Computed values

crystal & symmetry & case & theory & result & lab value \\
\hline
TaW2Ge3Si3 & I4mm & - & r2SCAN & D(E) averaged from about 0.2 eV below to about 0.2 eV above EF 0.217 states/eV per atom & - \\
TaWMoP3 & P3m1, trigonal & +4.5% [0001] uniaxial strain & PET-MAD-S 1.6 (machine-learned potential) & strain energy 31.76 meV per atom; axial stress under uniaxial loading (tensile positive) 15.88 GPa & - \\
CsKAgSbCl6 & F-43m & - & r2SCAN+rVV10 & reciprocal of the direction-averaged inverse hole effective mass 0.376 m₀ & - \\
cristobalite SiO2 & P4_12_12, tetragonal & - & SevenNet-l3i5 (machine-learned potential) & atomic volume 15.4 Å^3/atom & volume 14.36 Å³/atom (301 K, diffraction) \\
Ti2NbWCo8 & Pmm2, orthorhombic & (010) biaxial strain, ε∥ = +2%, ε⊥ = 0 & SevenNet-l3i5 (machine-learned potential) & strain energy 13.64 meV per atom; mean in-plane stress σ∥ (positive = tensile) 8.331 GPa & - \\
RhS2 & Pnnm, orthorhombic & - & PBEsol & density 5.847 g/cm3; average nearest-neighbour interatomic distance 2.342 Å; lattice parameter a 4.636 Å; unit-cell edge length b 5.609 Å; c 3.649 Å; mean distance d_avg of the 6 nearest atoms from the Rh site 2.359 Å & - \\
HfZrO4 & P-4m2, tetragonal & - & PBE & atomic volume 11.4 Å^3/atom & - \\
Ge2SSe & R-3m, rhombohedral & - & PBEsol & lattice parameter a 3.852 Å; c 18.85 Å; density 5.273 g/cm3; average nearest-neighbour interatomic distance 2.703 Å & - \\